DFT results

compound	symmetry	case	theory	remark	result	expt.
PbAl2ZrO6	P4/mmm	-	SCAN	doubtful	hole effective mass (harmonic mean over directions) 0.475 m0	-
PtSe2	Pa-3	-	MACE-MPA-0 (machine-learned potential)	-	V/N 20 Å³/atom	PtSe2 (P-3m1): volume = 20.18 Å³/atom (diffraction)
orthorhombic Ge3Si4Sn3	Imm2	biaxially strained by +2.4% in the (100) plane	PET-OMAD-S (machine-learned potential)	-	elastic strain energy 10.55 meV per atom; average in-plane normal stress (+ tensile, − compressive) 2.805 GPa	-
monoclinic Al4AsP2Sb	Cm	-	GFN1-xTB (tight binding)	-	V/N 22 Å³/atom	-
monoclinic Cd5O6Zn	Cm	-	GGA-PBEsol	-	mean distance d_avg of the 5 nearest atoms from the Cd site 2.271 Å	-
hexagonal MgS	P63mc	at a pressure of 6 GPa	HSE06@PBE	-	calculated bandgap 4.9 eV	-
Mg2BiNbN4	I-4m2	-	GGA-PBE	-	V/N 13 Å³/atom	-
cubic IrRu	Pm-3m	-	LDA	doubtful; without LO-TO splitting	highest-frequency Γ mode without LO–TO splitting 174 cm-1	-
hexagonal N5Nb4Ta	P-6m2	biaxially strained by -1.2% in the (11-20) plane	r²SCAN	-	V/N 11 Å³/atom	-
orthorhombic As3CoHf3Ru2	Amm2	biaxially strained by +1.5% in the (001) plane	MACE-MPA-0 (machine-learned potential)	-	V/N 16 Å³/atom	-
Ga2GeSiO7	Cm	-	r²SCAN+D3(BJ)-ATM	-	electron effective mass 0.35 m0	-
monoclinic Sb2Se3	C2/m	-	PET-OMat-S+D3(BJ) (machine-learned potential)	-	V/N 27 Å³/atom	Sb2Se3 (Pnma): volume = 27.09 Å³/atom (diffraction)
MoS3Se3W2	-	free-standing 2D crystal, uniaxially strained in-plane by +1.2%, normal to a shortest lattice vector	GGA-PBEsol	doubtful	electron affinity 3.7 eV	-
simple cubic Bi	Pm-3m	-	GGA-PBE	doubtful	average v_F 15.88 10⁵ m/s	-
HgZnSeTe	R3m	-	GGA-PBEsol	-	ΔE_f -0.3 eV/atom	-
hexagonal BaSe3V	P63/mmc	+2% biaxial strain parallel to (0001), zero out-of-plane strain	GGA-PBE	doubtful: the k-mesh, or the interpolation on it, may be too coarse	largest local magnetic moment (spin contribution) 1.014 μB	-
trigonal InN3Sc2	P-3m1	uniaxial [0001] strain of -2%	r²SCAN	-	average transverse strain 0.397 %	-
monoclinic P2Pd	C2/c	-	GGA-PBEsol	-	lowest zone-center optical phonon frequency (negative if imaginary) 117.9 cm-1	-
α-CTa2	-	-1.5% biaxial strain parallel to (0001), zero out-of-plane strain	PET-MAD-S 1.6 (machine-learned potential)	without LO-TO splitting	highest-frequency Γ mode without LO–TO splitting 627 cm-1	-
rhombohedral GeMg2O6Ti	R3	biaxially strained by -1% in the (0001) plane	PET-OMAD-S (machine-learned potential)	-	elastic strain energy 2.460 meV per atom; average in-plane normal stress (+ tensile, − compressive) -3.995 GPa	-
cubic AuCu4Y	F-43m	biaxially strained by +4.5% in the (001) plane	GGA-PBEsol	-	DOS within ~0.2 eV of E_F 0.505 states/eV per atom	-
VO	R-3m	+1% uniaxial strain along [0001], other dimensions held	GGA-PBE	-	average nearest-neighbor distance ⟨d_NN⟩ 2.147 Å; smallest first-neighbour distance of oxygen 2.147 Å; maximum first-shell bond length around oxygen 2.147 Å	-
orthorhombic BiISe	Pnma	-	HSE06@PBE	-	calculated E_g^dir 2.239 eV	BiISe (Pnma): smallest direct gap = 1.39 eV (film, room-temperature photoluminescence peak)
Mg2SiGeO6	R3	-	MACE-MPA-0 (machine-learned potential)	-	compression modulus 176 GPa	-
monoclinic Mn3O8Ta2	C2/c	-	r²SCAN	-	largest local magnetic moment (spin contribution) 4.480 μB	-
KOs2S6	Fd-3m	at 8 GPa	GGA-PBE	-	DOS within ~0.4 eV of E_F 0.777 states/eV per atom	-
CdHgSeTe	P3m1	-1.5% uniaxial strain along [0001], other dimensions held	Stillinger-Weber (force field)	without LO-TO splitting	highest-frequency Γ mode without LO–TO splitting 243 cm-1	-
rhombohedral Pb4SSe3	R-3m	uniaxial [11-20] strain of +2%	GFN1-xTB (tight binding)	-	V/N 25 Å³/atom	-
alpha-PbO2-type SnO2	Pbcn	-	r²SCAN	-	mean electronic dielectric constant ε_∞ 4.211; directionally averaged long-wavelength refractive index 2.052	SnO2 (P42/mnm): electronic permittivity = 4.05 (average over crystal directions); SnO2 (rutile, P42/mnm): refractive index = 2.006
CuAu-ordered GaAlN2	P-4m2	-	GGA-PBEsol	-	ΔE_f -1.1 eV/atom	-
CuFeC2O6	R-3	-	r²SCAN0	-	largest local magnetic moment (spin contribution) 4.152 μB	-
rhombohedral LiOSbSe	R3m	constrained to the LiSbOS lattice	r²SCAN	-	electron effective mass 0.41 m0	-